[r²SCAN] stannite-type CZTSe (remark: without LO-TO splitting): top zone-centre optical mode = 228 cm^-1 [experimental value: Cu2ZnSnSe4 (I-4): highest zone-centre phonon 236 cm⁻¹ (powder, Raman)]
[HSEsol] beta-cesium sulfate (remark: without LO-TO splitting): top zone-centre optical mode = 1179 cm^-1
[PBE0] rock salt calcium oxide [Fm3̄m] (remark: without LO-TO splitting): top zone-centre optical mode = 279 cm^-1 [experimental value: highest zone-centre phonon 295 cm⁻¹ (infrared dielectric response)]
[optB88-vdW] hcp zinc [P6₃/mmc] (remark: without LO-TO splitting): top zone-centre optical mode = 106 cm^-1 [experimental value: highest zone-centre phonon 4.57 THz (hcp, 80 K, Γ3+ mode)]
[LAK] zinc-blende InSb [F-43m] (remark: without LO-TO splitting): top zone-centre optical mode = 167 cm^-1 [experimental value: highest zone-centre phonon 184.8 cm⁻¹]
[HSE06+D3] halite (sodium chloride) (remark: without LO-TO splitting): top zone-centre optical mode = 188 cm^-1 [experimental value: NaCl (Fm-3m): highest zone-centre phonon 164 cm⁻¹ (film, far-infrared transmission)]
[r2SCAN, harmonic] cubic copper nitride (remark: without LO-TO splitting): top zone-centre optical mode = 668 cm^-1 [experimental value: Cu3N (cubic anti-ReO3, Pm-3m): highest zone-centre phonon 629.1 cm⁻¹ (film, FTIR reflectivity and transmissivity)]
[r2SCAN0] tetragonal spinel manganese(II,III) oxide (remark: without LO-TO splitting): top zone-centre optical mode = 698 cm^-1 [experimental value: highest zone-centre phonon 660 cm⁻¹ (tetragonal spinel, single crystal, 300 K, Raman scattering)]
[rev-vdW-DF2] hcp magnesium [P6₃/mmc] (remark: without LO-TO splitting): top zone-centre optical mode = 243 cm^-1 [experimental value: highest zone-centre phonon 7.23 THz (hcp, 290 K, Γ3+ mode, from force-constant fit to measured phonon data)]
[rVV10] magnesium aluminate spinel (remark: without LO-TO splitting): top zone-centre optical mode = 733 cm^-1 [experimental value: highest zone-centre phonon 768 cm⁻¹ (cubic spinel, single crystal, confocal Raman)]
[MS2] 211 MAX phase vanadium aluminum carbide (remark: without LO-TO splitting): top zone-centre optical mode = 711 cm^-1
[r2SCAN0] rock salt cobalt(II) oxide [Fm3̄m] (remark: without LO-TO splitting): top zone-centre optical mode = 368 cm^-1 [experimental value: highest zone-centre phonon 336 cm⁻¹ (at room temperature, by infrared reflectivity, on a single crystal)]
[BEEF-vdW] orthorhombic Sb2Se3 [Pnma] (remark: without LO-TO splitting): top zone-centre optical mode = 220 cm^-1 [experimental value: highest zone-centre phonon 213.3 cm⁻¹ (orthorhombic Pbnm, single crystal, Raman spectroscopy)]
[HSEsol] cryolite-type potassium hexafluoroyttrate [P2₁/c] (remark: without LO-TO splitting): top zone-centre optical mode = 472 cm^-1
[AM05] zero-dimensional perovskite Cs4PbBr6 [R-3c] (remark: without LO-TO splitting): top zone-centre optical mode = 117 cm^-1 [experimental value: Cs4PbBr6 (R-3c): highest zone-centre phonon 126 cm⁻¹ (film, Raman spectroscopy)]
[LDA] α-molybdenum trioxide (remark: without LO-TO splitting): top zone-centre optical mode = 1045 cm^-1 [experimental value: highest zone-centre phonon 996 cm⁻¹ (298 K, b_u Mo-O stretch, infrared)]